First-principles data

Formula; Space group; System; Theory; Remark; Result; measured
tetragonal BaTiO3; P4mm; -; DFT (PBE); -; E − E(C2221) 0.46 meV/atom; -
HfTiO₄; Pc, monoclinic; ε_[001] = +1.5%, uniaxial; r2SCAN meta-GGA; -; calculated smallest valence-to-conduction band gap at the same k-point 3.746 eV; -
Ba₂ZrTiO₆; Pmm2, orthorhombic; (001) in-plane biaxial strain of +3%; DFT (PBE); -; "E(ε) − E(0) 21.67 meV/atom; mean in-plane normal stress in the tension-positive convention 7.904 GPa"; -
InAl₂Sb₃; I4̄m2, tetragonal; -; GLLB-SC; -; calculated bandgap 1.60 eV; -
CaCd2ZnO4; P3m1; -; DFT (PBEsol); -; "ρ_calc 5.305 g/cm³; average nearest-neighbor distance ⟨dNN⟩ 2.110 angstrom; lattice constant a 3.555 angstrom; cell length c 11.27 angstrom; average distance from the Ca site to its 4 nearest neighbors 2.198 angstrom"; -
V₂NbTa₂C₅; Cm, monoclinic; -; PET-MAD-S 1.6 (machine-learned potential); -; bulk modulus K 218 GPa; -
W₂Nb₂Se₇Te; Pm, monoclinic; (001) in-plane biaxial strain of -1.5%; r2SCAN+D3(BJ); -; "near-Fermi-level density of states (DOS, window half-width ≈ 0.4 eV) 0.424 states/eV per atom; E(ε) − E(0) 6.347 meV/atom; mean in-plane normal stress in the tension-positive convention -3.211 GPa"; -
CuZnCl₄; P4̄m2, tetragonal; -; PBE+D3(BJ); -; cell volume per atom 23.4 A^3/atom; -
InAl₂GaO₆; R3, rhombohedral; (0001) in-plane biaxial strain of +2%; HSE06 hybrid DFT; -; calculated bandgap 4.23 eV; -
cubic perovskite NaNbO₃; -; -; MACE-MPA-0 (machine-learned potential); -; E_f -2.56 eV/atom; NaNbO3 (orthorhombic perovskite, Pbcm): formation enthalpy -1299 kJ/mol, or -2.692 eV/atom (powder, 298 K, oxide melt solution calorimetry with thermochemical cycle)
Fe₂GeSi; P6̄m2, hexagonal; -; DFT (PBEsol); -; net magnetic moment μ 0.57 μ_B/atom; FeSi0.5Ge0.5 (alloy, P213): saturation moment per atom 0.1 μB (polycrystal, spontaneous moment)
K₆Si₂O₇; P2₁/c, monoclinic; P = 8 GPa; MACE-MPA-0 (machine-learned potential); -; cell volume per atom 15.4 A^3/atom; K6Si2O7 (P21/c) at ambient pressure: volume 17.05 Å³/atom (diffraction)
PbCd₂S₃; Cc, monoclinic; ordered Cc structure; MACE-MPA-0 (machine-learned potential); -; bulk modulus K 34 GPa; -
GeSi₅; Imm2, orthorhombic; +3% strain along the [001] axis, no transverse cell relaxation; DFT (PBEsol); without LO-TO splitting; highest Γ-point phonon frequency 483 cm⁻¹; -
ZrSnSe4; I-4; -; SevenNet-0 (machine-learned potential); -; stiffness matrix element C44 2.60 GPa; -
sigma-phase Ta₂Al; -; P = 7.5 GPa; DFT (PBEsol); -; cell volume per atom 16.0 A^3/atom; -
SnGeSi2O8; C2; -; PW91; -; directionally averaged hole effective mass (harmonic mean) 3.209 m_0; -
RbNbF₃; Pm3̄m, cubic; P = 16 GPa; rSCAN; -; near-Fermi-level density of states (DOS, window half-width ≈ 0.2 eV) 0.956 states/eV per atom; -
Pt₂InP; Pmn2₁, orthorhombic; ε_[001] = +2%, uniaxial; DFT (PBEsol); -; cell volume per atom 16.9 A^3/atom; -
Li₄CaMgSi₂; R3m, rhombohedral; (0001) in-plane biaxial strain of -1%; DFT (PBEsol); -; lattice strain perpendicular to the (0001) planes 1.833 %; -
In₂Ga₃AlP₆; P3m1, trigonal; -; SevenNet-0 (machine-learned potential); -; softest optical mode frequency at q = 0 (negative if unstable) 37.16 cm⁻¹; -
SnGeO₄; Cmmm, orthorhombic; applied [100]–[001] shear of +1.5%; GW (G0W0 from PBE); -; calculated smallest valence-to-conduction band gap at the same k-point 2.659 eV; -
In₃GaAsSb₃; Pmm2, orthorhombic; -; DFT (PBEsol); -; E_f -0.10 eV/atom; -
Mo₂CrN₃; Cmc2₁, orthorhombic; (001) in-plane biaxial strain of +1.2%; DFT (PBEsol); -; "lattice constant a 2.818 angstrom; b-axis length 14.69 angstrom; cell length c 5.418 angstrom; ρ_calc 8.467 g/cm³; average nearest-neighbor distance ⟨dNN⟩ 2.087 angstrom; shortest Mo–neighbor distance in the first coordination shell 2.110 angstrom"; -